DFT results

compound; space group; system; experiment; method; remark; result
L10 PtMn; -; -; -; DFT-LDA; "not the ground state; doubtful: it relaxed to a cell whose proportions differ from the given one's by over 8%"; formation energy per atom -0.07 eV atom⁻¹
ordered Hf0.5Zr0.5O2; Pmmn, orthorhombic; -; -; DFT-LDA; doubtful; mh* (harmonic average over directions) 1.158 mₑ
trirutile-type MgTa2O6; -; -; optical gap = 4.28 eV (at an unstated temperature, from the absorption edge in transmission, on a single crystal); HSE; -; calculated E_gap 4.39 eV
delta-TiH2; Fm-3m; -2.25% biaxial strain in the (110) plane; unstrained TiH2 (Fm-3m): volume = 7.25 Å³/atom (diffraction); r²SCAN; -; cell volume per atom 7.1 Å3/atom
rhombohedral perovskite BiAlO3; -; at 2.5 GPa, started as P1; -; RPBE; doubtful: it includes the strain energy of another functional's geometry; relative enthalpy ΔH vs. the R3c polymorph -0.090 meV per atom
Fe3Ag2TeO8; P-1; -; -; PBE+U; -; "a-axis length 6.228 Å; unit-cell edge length b 6.289 Å; lattice parameter c 6.361 Å"
FeNiGe2; Pmc2_1, orthorhombic; -; -; GGA-PBE; -; "density of electronic states g(E) within roughly 0.2 eV on either side of the Fermi level 0.768 states/eV per atom; spin polarisation near the Fermi level -53.17 %; largest on-site spin moment 1.202 Bohr magnetons"
HgP4; P4_12_12, tetragonal; -; -; DFT-LDA; doubtful; mh* (harmonic average over directions) 1.052 mₑ
LaScAl2O6; Imm2, orthorhombic; +0.5% uniaxial strain along [001]; -; PET-OMat-S (machine-learned potential); -; cell volume per atom 10.6 Å3/atom
ZnCl2; -; sheet; -; GGA-PBEsol; -; E_vac − E_VBM 7.73 eV
Zr3Nb3Ga2; Pmm2, orthorhombic; -; -; r²SCAN; -; density of electronic states g(E) within roughly 0.2 eV on either side of the Fermi level 1.143 states/eV per atom
GaTeCl; -; sheet; -; DFT-LDA; -; E_vac − E_VBM 6.51 eV
Na6AsPSe8; P-4, tetragonal; -0.75% biaxial strain in the (001) plane; -; GGA-PBEsol; -; "strain energy per atom 0.489 meV per atom; ⟨σ∥⟩ (tension positive) -0.320 GPa"
CdSc4Te7; P-3m1; -; -; DFT-LDA; doubtful: the gap is so narrow that the bands may be inverted; electron effective mass m* 2.35 mₑ
wurtzite GaP; P6_3mc, hexagonal; -; GaP (F-43m): volume = 20.24 Å³/atom (diffraction); GFN1-xTB (tight binding); -; cell volume per atom 22.5 Å3/atom
FePt2Ni; P4/mmm; +0.75% shear strain between [100] and [001]; -; GGA-PBE; -; "average nearest-neighbor distance 2.662 Å; distance from platinum to the closest atom in its first coordination shell 2.662 Å; maximum distance from Pt to its first-shell neighbors 2.733 Å"